DFT results

1. AlB3P4 (Imm2): DFT (LDA) (remark: doubtful: it includes the strain energy of another functional's geometry) formation energy from the elements 0.27 eV atom⁻¹
2. AsBiGaIn (R3m): DFT (LDA) G_VRH 23.93 GPa, VRH Young's modulus 62.19 GPa, elastic modulus C11 88.11 GPa, elastic modulus C12 36.91 GPa, elastic modulus C13 30.16 GPa, elastic modulus C33 94.35 GPa
3. Bi5SbS6 (P3m1): r2SCAN+rVV10 average DOS within approximately ±0.4 eV of the Fermi level 0.131 states/eV per atom
4. K2Na2OI2 (I4/mmm): AM05 theoretical direct band gap 1.558 eV
5. CoFeNi (I4mm): DFT-r2SCAN magnetic moment per atom 1.76 Bohr magnetons per atom; vs expt.: Fe0.3333Co0.3333Ni0.3333 (alloy, Fm-3m): saturation moment per atom = 1.7 μB (5 K, SQUID magnetometry)
6. Gd4Co4Ge7 (I4/mmm): PBE+U formation energy from the elements -0.53 eV atom⁻¹
7. O3-NaO2Rh (R-3m), -1.5% isotropic strain within the (0001) plane: DFT-PBEsol εzz (z normal to the (0001) plane) 1.428 %
8. Ba2F6Mg (P-3m1): DFT-PBE crystallographic density Dx 4.403 g/cc, mean nearest-neighbor separation 2.370 Å, lattice parameter a 4.287 Å, unit-cell parameter c 9.784 Å, mean bond length between the Ba site and its 8 nearest neighbours 2.679 Å
9. O8Ti3Zr (C222), ε_[001] = -1%, uniaxial: GFN1-xTB (tight binding) theoretical direct band gap 1.736 eV
10. Ge3I8Sn (P3m1): DFT (LDA) (remark: doubtful: it includes the strain energy of another functional's geometry) formation energy from the elements -0.70 eV atom⁻¹
11. Ti4Si3Ge (P2/m), +1% biaxial strain in the (100) plane: DFT-PBE average DOS within approximately ±0.2 eV of the Fermi level 0.524 states/eV per atom, ΔE vs. the undeformed cell 2.110 meV atom⁻¹, mean in-plane stress σ∥ (positive = tensile) 2.305 GPa
12. Al10MoW (P312): DFT-r2SCAN average DOS within approximately ±0.4 eV of the Fermi level 0.167 states/eV per atom
13. SrRuO3 (SRO) (Imma): DFT-PBE magnetic moment per atom 0.39 Bohr magnetons per atom; vs expt.: SrRuO3 (Pnma): saturation moment per atom = 0.32 μB
14. O5SnW (Pmc2_1), ε_[001] = +2%, uniaxial: DFT-PBEsol lowest zone-centre optic mode frequency (negative when imaginary) 37.01 cm⁻¹, average electronic part of the relative permittivity 3.817, long-wavelength index of refraction (isotropic average) 1.954
15. Ga3InS3Se (P3m1): DFT (LDA) volume per atom 22.5 A^3/atom
16. HgSbSe2 (R-3m): SevenNet-0 (machine-learned potential) bulk modulus B 50 GPa